crystal & symmetry & case & functional & remark & result & observed \\
\hline
HgGeN$_2$ & P$\bar{6}$m2 & - & LDA & doubtful & density of states at the Fermi level 0.454 states/eV per atom; Fermi velocity averaged over the Fermi surface 3.056 10⁵ m/s & - \\
Bi$_5$SbTe$_9$ & - & atomically thin sheet & HSE06@PBE & - & theoretical band gap 1.30 eV & - \\
GaIn$_2$P$_3$ & P3m1 & lattice parameters set to In$_2$GaAs$_3$ values & PET-OMAD-S (machine-learned potential) & - & elastic stiffness constant C$_{44}$ 28.02 GPa; Poisson's ratio ν$_H$ in the Hill approximation 0.184; longitudinal acoustic velocity (polycrystalline average) 4.441 km/s; speed of sound (shear waves, polycrystal) 2.764 km/s; Θ$_D$ (elastic) 304.4 K & - \\
ZrSiC$_2$ & R3m & (0001) biaxial strain, ε = +3.6% & GGA-PBEsol & doubtful & mean electronic dielectric constant ε$_∞$ 13.71; n$_{avg}$ (long-wavelength limit, mean over directions) 3.702 & - \\
ZrO$_2$ & P4$_2$/nmc & at p = 6 GPa & rigid-ion Morse (force field) & doubtful: this method may have relaxed the cell to another structure than the given one & V/N 10.8 A^3/atom & ZrO2 (P42/nmc) at ambient pressure: volume = 11.13 Å³/atom (diffraction) \\
ScNb2VB4 & P1 & - & vdW-DF-cx & doubtful: it includes the strain energy of another functional's geometry & ΔE relative to the Amm2 configuration -16.75 meV per atom & - \\
W$_2$S$_3$Se & - & atomically thin sheet & GGA-PBE & doubtful & E$_{vac}$ − E$_{VBM}$ 5.32 eV & - \\
V$_4$GeSn$_3$ & Cm & - & r²SCAN+rVV10 & - & ΔH$_f$ 0.31 eV per atom & - \\
NbTiZrN$_3$ & Imm2 & (001) biaxial strain, ε = -2.4% & GGA-PBEsol & - & N(E) within ~0.2 eV of E$_F$ 0.373 states/eV per atom; strain energy 22.56 meV per atom; mean in-plane stress σ$_∥$ (positive = tensile) -14.57 GPa & - \\
Cd$_3$Ta & Pm$\bar{3}$m & - & PET-OMat-S (machine-learned potential) & - & ΔH$_f$ 0.30 eV per atom & - \\
Sb$_2$O$_3$ & P$\bar{3}$m1 & - & MACE-MPA-0 (machine-learned potential) & - & V/N 14.5 A^3/atom & Sb2O3 (Fd-3m): volume = 17.10 Å³/atom (diffraction) \\
TiSi2GeO8 & P-1 & - & GGA-PBEsol & - & frequency of the lowest Γ-point optical mode (negative values denote imaginary frequencies) 94.97 1/cm; mean electronic dielectric constant ε$_∞$ 4.795; n$_{avg}$ (long-wavelength limit, mean over directions) 2.190 & - \\
Al$_5$P$_4$As & I$\bar{4}$ & +2.4% strain applied along the [001] axis & PBE+D3(BJ) & - & V/N 20.9 A^3/atom & - \\
AlFeLa$_2$O$_6$ & P4/mmm & - & SevenNet-0 (machine-learned potential) & - & G$_{VRH}$ 92.02 GPa; aggregate Young's modulus Y (VRH) 235.3 GPa; elastic stiffness constant C$_{11}$ 299.1 GPa; elastic stiffness constant C$_{12}$ 110.0 GPa; elastic stiffness constant C$_{13}$ 118.3 GPa; elastic stiffness constant C$_{33}$ 304.9 GPa & - \\
AuSe$_2$NbO$_7$ & Cmcm & - & r²SCAN+D3(BJ) & - & V/N 13.9 A^3/atom & - \\
SiGe & P63mc & started as P63mc & Tersoff (force field) & - & V/N 21.3 A^3/atom & - \\
NiIr$_2$Pd$_3$Si$_3$ & Pm & - & vdW-DF-C09 & - & theoretical band gap 0.00 eV & - \\
Ag3SCl & R3 & - & vdW-DF-cx & - & electron effective mass 0.23 m_0 & - \\
Cd$_2$SeTe & R3m & - & Stillinger-Weber (force field) & - & frequency of the lowest Γ-point optical mode (negative values denote imaginary frequencies) 62.63 1/cm & - \\
AlGaNAs & P3m1 & - & LAK & - & N(E) within ~0.2 eV of E$_F$ 0.110 states/eV per atom & - \\
NbTaSi & P3m1 & - & PET-OMAD-S (machine-learned potential) & - & elastic stiffness constant C$_{44}$ 86.73 GPa; Poisson's ratio ν$_H$ in the Hill approximation 0.353; longitudinal acoustic velocity (polycrystalline average) 4.968 km/s; speed of sound (shear waves, polycrystal) 2.367 km/s; Θ$_D$ (elastic) 306.7 K & - \\
Ni4GeSi3 & Pm & - & MACE-MPA-0 (machine-learned potential) & - & G$_{VRH}$ 70.30 GPa; aggregate Young's modulus Y (VRH) 183.5 GPa & - \\
Al$_2$Y$_3$InN$_6$ & P3m1 & - & LDA & - & electron effective mass 0.22 m_0 & - \\
GdYO$_3$ & P3m1 & - & r²SCAN & doubtful: it includes the strain energy of another functional's geometry & ΔH$_f$ -3.81 eV per atom & - \\